Computed values

Formula, Symmetry, Case, Method, Remark, Result, experiment
InAlN2, Pna21, -, PET-OMat-S (machine-learned potential), -, energy relative to the R3m phase -110.5 meV atom⁻¹, -
InGa₅As₆, No. 156, uniaxial strain ∥ [0001]: -2%, GFN1-xTB (tight binding), -, "E(ε) − E(0) 3.361 meV atom⁻¹; uniaxial stress (+ tensile, − compressive) -2.160 GPa", -
NaLiY₂S₄, No. 2, P-1 configuration, MACE-MPA-0+D3(BJ) (machine-learned potential), -, polycrystalline transverse sound velocity 3.204 km/s; Debye temperature from elastic wave velocities 385.4 K, -
A-lanthanum(III) oxide, -, -0.75% (10-10) biaxial strain, PET-OMat-S (machine-learned potential), -, volume per atom 16.5 Å^3/atom, unstrained La2O3 (Ia-3): volume = 18.62 Å³/atom (diffraction)
Sn₂ScTaO₆, No. 123, -, LDA, doubtful, CBM effective mass 0.23 m_e, -
NiSi (nickel monosilicide), No. 194, -, PBE, doubtful, energy relative to the P213 phase 1.73 meV atom⁻¹, -
Ba₃SrH₆N₂Se₁₂, No. 174, at a pressure of 2 GPa, r²SCAN, -, a-axis length 8.382 Å; c lattice constant 8.863 Å; mass per unit volume 4.562 g cm⁻³; mean nearest-neighbor separation 1.893 Å; distance from barium to the closest atom in its first coordination shell 3.288 Å; maximum first-shell Ba–neighbour separation r_max 3.741 Å, -
La₃YO₆, No. 156, -0.5% (0001) biaxial strain, PBE, -, E(ε) − E(0) 0.660 meV atom⁻¹; average in-plane stress (tensile positive) -1.220 GPa, -
NiRhCl₆, No. 5, -, PBE+D3(BJ), -, Rh-site bond length averaged over the 6 nearest neighbours 2.330 Å, -
CsCl-type LaMg, -, -, PBEsol, -, volume per atom 29.9 Å^3/atom, volume = 31.17 Å³/atom (diffraction)
VSn₂S₆, No. 164, -1% (0001) biaxial strain, PBE+D3(BJ), -, DOS near E_F (about ±0.2 eV) 0.243 states/eV per atom; spin polarization ratio near the Fermi energy 88.51 %; largest local magnetic moment (spin contribution) 1.040 μ_B; E(ε) − E(0) 1.689 meV atom⁻¹; average in-plane stress (tensile positive) -1.502 GPa, -
ScGa₃B₃, No. 160, -, PBE, -, DOS near E_F (about ±0.2 eV) 0.348 states/eV per atom, -
Ge₂N₂O, No. 36, -1% (100) biaxial strain, PET-MAD-S 1.6 (machine-learned potential), -, volume per atom 13.5 Å^3/atom, unstrained Ge2N2O (Cmc21): volume = 13.68 Å³/atom (diffraction)
Bi₃Sb₅, No. 160, [0001]–[11-20] shear strain: +4.5%, PBE, -, E(ε) − E(0) 4.022 meV atom⁻¹; shear stress 0.823 GPa, -
ilmenite nickel titanium oxide, No. 148, uniaxial strain ∥ [1-100]: -1.2%, PBE, -, average lateral strain 0.404 %, -
LaIr₃, No. 166, +1.6% (0001) biaxial strain, optB88-vdW, "doubtful: the average over energy may be far from the value at the Fermi level itself, and can even change the other way", DOS near E_F (about ±0.4 eV) 0.867 states/eV per atom, -